Computed values

lead palladium oxide (Imma, orthorhombic) was studied in DFT-r2SCAN, where its onset of interband transitions equals 1.16 eV, its percentage of solar radiation absorbed by an opaque slab equals 69 %, its light transmittance τv of a 10 nm layer equals 49 %, its width of the hyperbolic region equals 0.00 eV and its average interband ε₂ between 800 and 2500 nm equals 0.72.
KTl2CeCl6 (P21/c) was studied in DFT-HSE06, where its computed band-gap energy equals 4.67 eV.
Within r²SCAN+U+rVV10, K2Mn3Cl8 (R-3m, rhombohedral) is found to have an average volume per atom of 26.7 Å^3/atom.
RbTlVI6 (P312) was studied in r²SCAN+U+rVV10, where its electric field gradient Vzz at Rb equals -1.99 ×10²¹ V/m², its asymmetry parameter η of the Rb EFG tensor equals 0.02, its magnitude of the Rb quadrupole coupling constant equals 6.41 MHz, its highest Rb NQR frequency equals 3.20 MHz, its electric field gradient Vzz at Tl equals 1.50 ×10²¹ V/m² and its asymmetry parameter η of the Tl EFG tensor equals 0.25.
CeSn2I8 (C2/m, monoclinic) was studied in r²SCAN+rVV10, where its first-neighbor distance r(Sn–I) equals 2.80 Å and its first-neighbor distance r(Ce–I) equals 3.01 Å.
Within r²SCAN+U, manganese tetraborate (Cmcm, orthorhombic) is found to have a VB1–VB2 splitting in the spin channel of the VBM of 0.05 eV.
Zr2Rh3In2 (R-3m, rhombohedral) was studied in DFT-r2SCAN, where its imaginary dielectric function ε2 (interband only) at 0.5 eV equals 40, its imaginary dielectric function ε2 (interband only) at 0.75 eV equals 36, its imaginary dielectric function ε2 (interband only) at 1 eV equals 30, its imaginary dielectric function ε2 (interband only) at 1.25 eV equals 23, its imaginary dielectric function ε2 (interband only) at 1.5 eV equals 17 and its imaginary dielectric function ε2 (interband only) at 2 eV equals 19.
C12H8MnN8 (P21) was studied in r²SCAN+rVV10, where its stiffness coefficient c11 equals 26.9 GPa, its stiffness coefficient c12 equals 18.0 GPa, its stiffness coefficient c13 equals 7.9 GPa, its stiffness coefficient c22 equals 31.2 GPa, its stiffness coefficient c23 equals 7.2 GPa and its stiffness coefficient c33 equals 32.9 GPa.
Within DFT-r2SCAN, ThRuSi3 (I4mm, tetragonal) is found to have a density of electronic states at εF of 0.32 per eV per atom.
Within DFT-r2SCAN, IrO(PO4) (C2/c) is found to have an Ir 5d partial density of states at the Fermi level per eV per Ir atom of 0.83, a P 3p partial density of states at the Fermi level per eV per P atom of 0.011 and an O 2p partial density of states at the Fermi level per eV per O atom of 0.16.
Within r²SCAN+rVV10, CsRb2Cd2Cl7 (I4/mmm, tetragonal) is found to have an effective mass of electrons in the (001) plane of 0.36 m_0 and an electron mass parallel to the c-axis of 1.5 m_0.
MgCrSF5 (P1) was studied in r²SCAN+U shifted to the HSE06 gap, where its index of refraction at 60° to the a-axis for a wavelength of 589 nm equals 1.45, its principal refractive index at 589 nm (25° from b) equals 1.46 and its index of refraction at 32° to the a-axis for a wavelength of 589 nm equals 1.68.
Within r²SCAN+U, Cu2MnCr3O8 (R-3m, rhombohedral) is found to have a first-neighbor distance r(Mn–O) of 1.93 Å, a first-neighbor distance r(Cu–O) of 1.95 Å and a first-neighbor distance r(Cr–O) of 1.98 Å.
Within r²SCAN with spin–orbit coupling, NaClF6 (C2/m, monoclinic) is found to have a VB spin splitting of 0.00 meV, a valence-band spin-splitting coefficient α of 0.00 eV Å, a SOC-induced conduction-band spin splitting of 0.00 meV and a CB spin-splitting coefficient α of 0.00 eV Å.
Within DFT-r2SCAN, La3AgSiSe7 (P6_3, hexagonal) is found to have a CBM effective mass of 1.10 m_0.
Within r²SCAN+U, FeAu2InO6 (C2/c, monoclinic) is found to have a B/G ratio of 3.63, a longitudinal acoustic velocity of 5.08 km/s, a transverse sound velocity of 2.28 km/s, an average speed of sound of 2.57 km/s, a T_Debye of 334 K and a minimum lattice thermal conductivity of 1.0 W/m-K.
Within GW (G₀W₀@r²SCAN), SrAgSF (P4/nmm, tetragonal) is found to have a computed band-gap energy of 2.65 eV.
In the lab, C6H8O5 (P2/c) shows a volume of 8.54 Å³/atom (203 K, diffraction). C6H8O5 (P2/c, monoclinic) was studied in r²SCAN+rVV10, where its average volume per atom equals 8.0 Å^3/atom.
Within DFT-r2SCAN, PdPt4Cu4 (I4/mmm) is found to have a palladium 4d occupation number per atom of 9.3, a centre of gravity of the occupied Pd 4d states with respect to the Fermi energy of -2.97 eV, a platinum 5d occupation number per atom of 9.1, a centre of gravity of the occupied Pt 5d states with respect to the Fermi energy of -3.21 eV, a copper 3d occupation number per atom of 9.8 and a centre of gravity of the occupied Cu 3d states with respect to the Fermi energy of -2.46 eV.
Within DFT-r2SCAN, BaSr7Nb8O24 (Pm-3m, cubic) is found to have a compression modulus of 177 GPa.
Y2NiGa (P4/mmm, tetragonal) was studied in DFT-r2SCAN, where its ΔHf equals -0.48 eV/atom.
Within DFT-r2SCAN, Lu2BiO2 (I4/mmm, tetragonal) is found to have a free-carrier plasma frequency of 5.03 eV, a r.m.s. Fermi speed of 13.1 ×10⁵ m/s, a ρλ of 25.5 ×10⁻¹⁶ Ω m², a ħω_p,min of 0.31 eV, a largest intraband plasma frequency of 6.16 eV and an electrical resistivity times electron mean free path (ρ·λ) for transport along the best axis of 17.0 ×10⁻¹⁶ Ω m².
K3Na2SiP3 (Cmce, orthorhombic) was studied in r²SCAN+rVV10, where its ΔHf equals -0.56 eV/atom.
C14H6K2O18Tb2 (P-1) was studied in r²SCAN+rVV10, where its ΔHf equals -1.41 eV/atom.
Ga2Se2S (Imm2, orthorhombic) was studied in r²SCAN+rVV10, where its shear modulus equals 24.3 GPa, its modulus of elasticity in tension equals 60.1 GPa, its Poisson ratio equals 0.24, its density ρ equals 4.62 g/cm^3, its bulk modulus (K) equals 36.9 GPa and its elastic anisotropy index Aᵁ equals 1.3.
Within r²SCAN+U, Ba2MnHfO6 (Fm-3m, cubic) is found to have a ΔHf of -3.11 eV/atom.
Sr2CaMg (I4/mmm, tetragonal) was studied in DFT-r2SCAN, where its shear modulus equals 9.3 GPa, its modulus of elasticity in tension equals 23.5 GPa, its Poisson ratio equals 0.26, its density ρ equals 2.28 g/cm^3, its bulk modulus (K) equals 16.5 GPa and its elastic anisotropy index Aᵁ equals 1.1.
Ba2Ag(BO3)2 (C2/m, monoclinic) was studied in DFT-r2SCAN, where its net magnetization equals 0.00 μB/atom.
MgBi2 (Cmcm) was studied in r²SCAN+rVV10, where its bismuth 6s occupation number per atom equals 1.9, its centre of gravity of the occupied Bi 6s states with respect to the Fermi energy equals -10.72 eV, its bismuth 6p occupation number per atom equals 3.5 and its centre of gravity of the occupied Bi 6p states with respect to the Fermi energy equals -2.40 eV.
Ni5AsSe2 (I4/mmm, tetragonal) was studied in r²SCAN+rVV10, where its shear modulus equals 30.2 GPa, its modulus of elasticity in tension equals 76.7 GPa, its Poisson ratio equals 0.27, its density ρ equals 7.59 g/cm^3, its bulk modulus (K) equals 53.6 GPa and its elastic anisotropy index Aᵁ equals 1.4.
Ca3Co8B6 (Fmmm, orthorhombic) was studied in DFT-r2SCAN, where its imaginary dielectric function ε2 (interband only) at 3 eV equals 9.9 and its imaginary dielectric function ε2 (interband only) at 5 eV equals 6.8.
MgMo2O2(PO4)2 (P-1, triclinic) was studied in r²SCAN+U, where its electron effective mass along [011] equals 0.56 m_0 and its electron mass 13° off the [1−11] direction equals 49 m_0.